crystal & symmetry & theory & remark & result & expt. \\
\hline
CoGa & P-31m & r2SCAN & the magnetic order is undecided & maximum atomic magnetic moment μ$_{max}$ 2.11 μ_B; magnetic polarization J 0.19 T; absolute DOS spin polarization at E$_{F}$ 8 %; magnetic energy difference ΔE = E$_{other}$ − E$_{FM}$ (lowest-energy other order) 0.0 meV per magnetic atom & - \\
trigonal PbTh$_{2}$O$_{2}$ & P$\bar{3}$m1, No. 164 & r2SCAN & the magnetic order is undecided & maximum atomic magnetic moment μ$_{max}$ 0.09 μ_B; magnetic polarization J 0.09 T; absolute DOS spin polarization at E$_{F}$ 5 % & - \\
tetragonal La$_{2}$NpO$_{4}$S & P4/mmm, No. 123 & r2SCAN+U & the magnetic order is undecided & maximum atomic magnetic moment μ$_{max}$ 2.69 μ_B; magnetic polarization J 0.25 T; magnetic energy difference ΔE = E$_{other}$ − E$_{FM}$ (lowest-energy other order) 0.0 meV per magnetic atom & - \\
Ac3Os & R-3 & r2SCAN & the magnetic order is undecided & maximum atomic magnetic moment μ$_{max}$ 0.02 μ_B; magnetic polarization J 0.02 T; absolute DOS spin polarization at E$_{F}$ 2 % & - \\
BiMnCrO5 & Pbam & r2SCAN+U & the magnetic order is undecided & maximum atomic magnetic moment μ$_{max}$ 3.21 μ_B; magnetic polarization J 0.75 T; absolute DOS spin polarization at E$_{F}$ 100 %; magnetic energy difference ΔE = E$_{other}$ − E$_{FM}$ (lowest-energy other order) 4 meV per magnetic atom & - \\
Nb12Sn3Sb & Fm-3 & r2SCAN & - & maximum atomic magnetic moment μ$_{max}$ 0.03 μ_B; magnetic polarization J 0.03 T; absolute DOS spin polarization at E$_{F}$ 10 % & - \\
orthorhombic Mn$_{2}$Si$_{13}$C$_{11}$N$_{4}$ & Cmc2$_{1}$, No. 36 & r2SCAN & - & maximum atomic magnetic moment μ$_{max}$ 3.78 μ_B; magnetic polarization J 0.00 T; magnetic energy difference ΔE = E$_{other}$ − E$_{FM}$ (lowest-energy other order) -336 meV per magnetic atom & - \\
hexagonal CoMoN$_{2}$ & P6$_{3}$/mmc, No. 194 & r2SCAN & the magnetic order is undecided & maximum atomic magnetic moment μ$_{max}$ 2.37 μ_B; absolute DOS spin polarization at E$_{F}$ 0.00 % & - \\
C38-type manganese aluminum germanide & - & r2SCAN & - & maximum atomic magnetic moment μ$_{max}$ 2.56 μ_B; magnetic polarization J 0.62 T; absolute DOS spin polarization at E$_{F}$ 45 %; magnetic energy difference ΔE = E$_{other}$ − E$_{FM}$ (lowest-energy other order) 24 meV per magnetic atom & ordered moment 1.7 μB (Cu2Sb type, for Mn, M(I) site), saturation magnetisation 0.36 T \\
Hf5N4 & I4/m & r2SCAN & the magnetic order is undecided & maximum atomic magnetic moment μ$_{max}$ 0.04 μ_B; magnetic polarization J 0.03 T; absolute DOS spin polarization at E$_{F}$ 10 % & - \\
rhombohedral CrB$_{2}$ (chromium diboride) & R$\bar{3}$m, No. 166 & r2SCAN & the magnetic order is undecided & maximum atomic magnetic moment μ$_{max}$ 0.31 μ_B; magnetic polarization J 0.00 T; absolute DOS spin polarization at E$_{F}$ 0.00 %; magnetic energy difference ΔE = E$_{other}$ − E$_{FM}$ (lowest-energy other order) -2 meV per magnetic atom & CrB2 (hexagonal C32 (AlB2-type), P6/mmm): ordered moment 0.5 μB (single crystal, for Cr, neutron scattering) \\
cubic LaCr$_{7}$O$_{12}$ & Im$\bar{3}$, No. 204 & r2SCAN & the magnetic order is undecided & maximum atomic magnetic moment μ$_{max}$ 2.52 μ_B; magnetic polarization J 0.87 T; magnetic energy difference ΔE = E$_{other}$ − E$_{FM}$ (lowest-energy other order) -2 meV per magnetic atom & - \\
K8ScS4 & F-43m & r2SCAN+rVV10 & the magnetic order is undecided & maximum atomic magnetic moment μ$_{max}$ 0.02 μ_B; magnetic polarization J 0.02 T; absolute DOS spin polarization at E$_{F}$ 55 % & - \\
Rh11VO18 & P3 & r2SCAN+U & the magnetic order is undecided & maximum atomic magnetic moment μ$_{max}$ 1.50 μ_B; magnetic polarization J 0.07 T; magnetic energy difference ΔE = E$_{other}$ − E$_{FM}$ (lowest-energy other order) 0.0 meV per magnetic atom & - \\
tetragonal Sr$_{6}$V$_{5}$ReO$_{18}$ & P4/mmm, No. 123 & r2SCAN & the magnetic order is undecided & maximum atomic magnetic moment μ$_{max}$ 0.82 μ_B; magnetic polarization J 0.00 T; absolute DOS spin polarization at E$_{F}$ 0.00 % & - \\
triclinic Nb$_{2}$VO$_{4}$ & P1, No. 1 & r2SCAN+U & the magnetic order is undecided & maximum atomic magnetic moment μ$_{max}$ 2.10 μ_B; magnetic polarization J 0.04 T; magnetic energy difference ΔE = E$_{other}$ − E$_{FM}$ (lowest-energy other order) -41 meV per magnetic atom & - \\
trigonal Ta$_{2}$V$_{4}$O$_{9}$ & P$\bar{3}$c1, No. 165 & r2SCAN+U & - & maximum atomic magnetic moment μ$_{max}$ 2.16 μ_B; magnetic polarization J 0.00 T; magnetic energy difference ΔE = E$_{other}$ − E$_{FM}$ (lowest-energy other order) -184 meV per magnetic atom & - \\
triclinic Cu$_{2}$ZnTi$_{2}$Ta$_{2}$O$_{12}$ & P1, No. 1 & r2SCAN+U & - & maximum atomic magnetic moment μ$_{max}$ 0.70 μ_B; magnetic polarization J 0.00 T; magnetic energy difference ΔE = E$_{other}$ − E$_{FM}$ (lowest-energy other order) -1 meV per magnetic atom & - \\
orthorhombic CaRuIr & Imma, No. 74 & r2SCAN & - & maximum atomic magnetic moment μ$_{max}$ 1.05 μ_B; magnetic polarization J 0.29 T; absolute DOS spin polarization at E$_{F}$ 15 %; magnetic energy difference ΔE = E$_{other}$ − E$_{FM}$ (lowest-energy other order) 8 meV per magnetic atom & - \\
rhombohedral KU$_{2}$S$_{6}$ & R32, No. 155 & r2SCAN & the magnetic order is undecided & maximum atomic magnetic moment μ$_{max}$ 1.19 μ_B; magnetic polarization J 0.04 T; magnetic energy difference ΔE = E$_{other}$ − E$_{FM}$ (lowest-energy other order) 1 meV per magnetic atom & - \\
monoclinic KFe$_{2}$Al$_{3}$Te$_{2}$ & P2/c, No. 13 & r2SCAN & - & maximum atomic magnetic moment μ$_{max}$ 2.25 μ_B; magnetic polarization J 0.00 T; absolute DOS spin polarization at E$_{F}$ 0.00 %; magnetic energy difference ΔE = E$_{other}$ − E$_{FM}$ (lowest-energy other order) -74 meV per magnetic atom & - \\
tetragonal Hg$_{2}$AsF$_{6}$ & I4/mmm, No. 139 & r2SCAN+rVV10 & - & maximum atomic magnetic moment μ$_{max}$ 0.29 μ_B; magnetic polarization J 0.00 T; absolute DOS spin polarization at E$_{F}$ 0.00 % & - \\
ErCo2Zn2C & P4/mmm & r2SCAN & 4f moments left out & maximum atomic magnetic moment μ$_{max}$ 0.94 μ_B; magnetic polarization J 0.00 T; absolute DOS spin polarization at E$_{F}$ 0.00 %; magnetic energy difference ΔE = E$_{other}$ − E$_{FM}$ (lowest-energy other order) -18 meV per magnetic atom & - \\
hexagonal TiNbS$_{4}$ & P6$_{3}$/mmc, No. 194 & r2SCAN+rVV10 & - & maximum atomic magnetic moment μ$_{max}$ 0.42 μ_B; magnetic polarization J 0.00 T; absolute DOS spin polarization at E$_{F}$ 0.00 %; magnetic energy difference ΔE = E$_{other}$ − E$_{FM}$ (lowest-energy other order) -10 meV per magnetic atom & - \\